Computed values

MgSiO3 (C2/m, #12), (100) slab, 12.3 Å thick | LDA | E_vac − E_VBM: 8.20 eV
MoTaS2Se2 (P-6m2, #187), point defect Mo_Ta^×, 24 atoms/cell | PBE+D3(BJ) (remark: doubtful) | density of electronic states g(E) within roughly 0.4 eV on either side of the Fermi level: 0.332 states/eV per atom
monoclinic Nb6C5, (110) slab, 9.1 Å thick | PBE | density of electronic states g(E) within roughly 0.2 eV on either side of the Fermi level: 0.517 states/eV per atom
WMo3STe7 (Pm), neutral Mo vacancy (site 2 of 3), 48-atom cell, from the pure elements | optB88-vdW (remark: doubtful: it includes the strain energy of another functional's geometry) | ΔEf: 1.70 eV
Al2PAs (P3m1), neutral As vacancy, 36-atom cell | LDA (remark: doubtful) | net magnetic moment of the simulation cell (spin only): 0.161 μ_B | maximum local spin moment: 0.033 μ_B
BN (P-6m2, #187), nanosheet, 2-layer stack | HSE06 | calculated E_gap: 5.74 eV; vs experiment: BN (P-6m2): optical gap 6.1 eV (film, 1 layer, 10 K, deep-UV reflectance and photoluminescence)
K2Se3 (Cc, #9), point defect V_Se^× (5-fold site), 30 atoms/cell | HSE06@PBE | calculated largest Eg near the Fermi energy: 1.461 eV | calculated highest occupied to lowest unoccupied eigenvalue gap: 1.461 eV
ScInAl6N8 (Cm, #8) | r2SCAN | average volume per atom: 11.5 Å³/atom
rutile SnO2, (100) slab, 7.2 Å thick | PBE | calculated lowest direct bandgap: 1.685 eV; vs experiment: bulk SnO2 (rutile, P42/mnm): band gap 3.8 eV (powder, UV-vis-NIR diffuse reflectance)
tetragonal HfO2, (100) slab, 10.8 Å thick | PBE | mean nearest-neighbor separation: 2.045 Å | film thickness measured between the outermost atomic centers: 9.464 Å | separation of the closest pair of atoms: 2.015 Å
Mo2WO9 (Cmmm, #65) | PBE | G_Hill: 105.7 GPa | Young's modulus (Voigt–Reuss–Hill average): 261.6 GPa | maximum phonon frequency at Γ (simulation cell): 902.9 cm-1 | νH: 0.238 | isotropic aggregate VP: 8.066 km s⁻¹ | isotropic aggregate VS: 4.732 km s⁻¹
AgPdAl2 (Fm-3m, #225), point defect Si_Al, 12.5% Si substitution | revPBE | density of electronic states g(E) within roughly 0.4 eV on either side of the Fermi level: 0.251 states/eV per atom
MoRuN2 (P63/mmc, #194) | LDA | density of electronic states g(E) within roughly 0.4 eV on either side of the Fermi level: 0.741 states/eV per atom
Mo2ReS5Se (Cm, #8) | optB88-vdW | density of electronic states g(E) within roughly 0.2 eV on either side of the Fermi level: 0.449 states/eV per atom
SnCdSeTe (R3m, #160), (11-20) slab, 4.3 Å thick | PBE | specific surface energy: 0.08 J/m^2
Cu3TaSe4 (P-43m), Sb substituting for Se, 1 in 16 | MACE-MPA-0 (machine-learned potential) | substitution energy E_sub: 1.75 eV
Ni2GeSi (Pmn21, #31) | PET-OMat-S (machine-learned potential) | G_Hill: 57.02 GPa | Young's modulus (Voigt–Reuss–Hill average): 151.7 GPa
Ga5AlP6 (P3m1) | PBE | unit cell dimension a: 3.893 Å | lattice parameter c: 19.07 Å
TiPtSi2 (Pmn21, #31) | PW91 | density of electronic states g(E) within roughly 0.2 eV on either side of the Fermi level: 0.439 states/eV per atom
Y2Sc2InN5 (C2/m, #12), (100) slab, 14.4 Å thick | PBE | specific surface energy: 2.59 J/m^2
LaAlGe (I41md, #109) | PBEsol | formation energy per atom: -0.73 eV atom⁻¹
gamma-SnF2, (001) slab, 10.3 Å thick | PBEsol | specific surface energy: 0.18 J/m^2
GaAlSb2 (Cm), (010) surface, 11.2 Å film | WC (remark: doubtful: it includes the strain energy of another functional's geometry) | specific surface energy: 0.48 J/m^2
ZrTiV2Si8 (C222, #21) | r2SCAN | density of electronic states g(E) within roughly 0.4 eV on either side of the Fermi level: 0.317 states/eV per atom | enthalpy of mixing ΔH_mix from the F222 end members TiVSi4 and ZrVSi4: 4.940 meV/atom